DFT results

PET-OMat-S (machine-learned potential) run on orthorhombic RuNiPt₄ (Amm2) finished: V/N = 15 Å³/atom
PBEsol+D3(BJ) run on hexagonal Ba₂CuAgSb₂ (P6̄m2), superlattice with 1/1 periodicity finished: formation enthalpy = -0.7 eV/atom
GGA-PBEsol run on tetragonal ordered HgSe₀.₅S₀.₅ (P4̄m2), superlattice with 2/2 periodicity finished: VRH shear modulus G = 14.79 GPa, VRH Young's modulus = 40.75 GPa, isotropic Poisson ratio (VRH) = 0.378, polycrystalline longitudinal elastic wave velocity v_l = 3.103 km s⁻¹, polycrystalline transverse sound velocity = 1.376 km s⁻¹, elastic Debye temperature θ_D = 153.7 K
GLLB-SC run on orthorhombic PNCl₂ (Cmc2₁) (remark: doubtful) finished: orientationally averaged effective hole mass (harmonic average) = 3.617 m_e
MACE-MPA-0 (machine-learned potential) run on orthorhombic KRbTiCl₅ (Pmmm), superlattice with 1/1 periodicity finished: B_0 = 15 GPa
GGA-PBEsol run on monoclinic Li₃AgH₄S₄ (P2) finished: orientationally averaged effective hole mass (harmonic average) = 0.935 m_e, VRH shear modulus G = 4.94 GPa, VRH Young's modulus = 13.88 GPa, maximum zone-centre vibrational frequency of the computational cell = 2542 cm-1, isotropic Poisson ratio (VRH) = 0.406, polycrystalline longitudinal elastic wave velocity v_l = 3.659 km s⁻¹
r²SCAN run on tetragonal NbVFe (P4/mmm), superlattice with 1/1 periodicity (remark: doubtful) finished: B_0 = 159 GPa
r²SCAN run on MnFe (Cmcm) (remark: doubtful: a missing or small moment may come from starting with too little spin, or none) finished: formation enthalpy = 0.6 eV/atom
EV93 run on orthorhombic Ag₂CuNi (Cmm2), superlattice with 2/2 periodicity finished: mean density of states in a window of roughly ±0.4 eV centred on E_F = 0.648 states/eV per atom
PET-OMAD-S (machine-learned potential) run on orthorhombic ordered YSi₁.₅Ge₁.₅ (Amm2), superlattice with 1/1 periodicity finished: formation enthalpy = -0.5 eV/atom
GGA-PBEsol run on Mn2Co2SiGe (P-6m2), 1 + 1 superlattice finished: magnetization M = 0.9 Bohr magnetons per atom
GGA-PBEsol run on hexagonal ordered Hf₀.₅Zr₀.₅B₂ (P6/mmm), superlattice with 2/2 periodicity finished: mean density of states in a window of roughly ±0.4 eV centred on E_F = 0.096 states/eV per atom, VRH shear modulus G = 249.4 GPa, VRH Young's modulus = 564.9 GPa, elastic stiffness constant C11 = 606.0 GPa, elastic stiffness constant C12 = 60.52 GPa, elastic stiffness constant C13 = 129.2 GPa; vs expt.: Hf0.5Zr0.5B2 (alloy, P6/mmm): Young's modulus 528.2 GPa (98% dense, micro-indentation)
r²SCAN run on tetragonal Ir₄Rh (I4/m) finished: formation enthalpy = 0.0 eV/atom
GGA-PBEsol run on Ta2Rh2CuAu (P4mm), 1 + 1 superlattice finished: V/N = 15 Å³/atom
r²SCAN+SOC run on FrCdAs (P-6m2) finished: formation enthalpy = -0.5 eV/atom
GGA-PBEsol run on tetragonal LuScSe₄ (P4mm), superlattice with 1/1 periodicity finished: mean density of states in a window of roughly ±0.4 eV centred on E_F = 0.168 states/eV per atom